Simulation summary

* Zr3Ti3Si2P (space group P-62m): r2SCAN meta-GGA mean atomic volume 17 Å^3/atom
* NiAu2CuSn2 (space group Immm), uniaxially strained by +2.25% along [001]: HSE06 hybrid DFT mean atomic volume 18 Å^3/atom
* BaCO3 (barium carbonate) (space group Imm2): HSE06 hybrid DFT mean atomic volume 16 Å^3/atom; vs expt.: BaCO3 (Pnma): volume = 15.19 Å³/atom (diffraction)
* InGa3Al2As6 (space group Cm): HISS+SOC mean atomic volume 23 Å^3/atom
* Y6Cu2AlIn3 (space group I4mm): HSE06 hybrid DFT mean atomic volume 24 Å^3/atom
* ZrNiGe (space group P63mc): PET-OMat-S (machine-learned potential) mean atomic volume 16 Å^3/atom
* 9R-BaRuO3 (space group R-3m), -1.2% uniaxial strain along [11-20]: PET-OMat-S (machine-learned potential) mean atomic volume 14 Å^3/atom; vs expt.: unstrained BaRuO3 (R-3m): volume = 13.78 Å³/atom (diffraction)
* HfRhPdCu (space group Pmmm): SCAN+rVV10 mean atomic volume 14 Å^3/atom
* MgZr3N (space group Pm-3m): N12 mean atomic volume 18 Å^3/atom
* BaSr2ZnSi2O8 (space group P-3m1): r2SCAN meta-GGA mean atomic volume 13 Å^3/atom
* CaAuNiGe2 (space group I-4m2): r2SCAN meta-GGA mean atomic volume 18 Å^3/atom
* Ba2ZnWO6 (space group Fm-3m): DFT (PBEsol) mean atomic volume 13 Å^3/atom; vs expt.: volume = 13.37 Å³/atom (diffraction)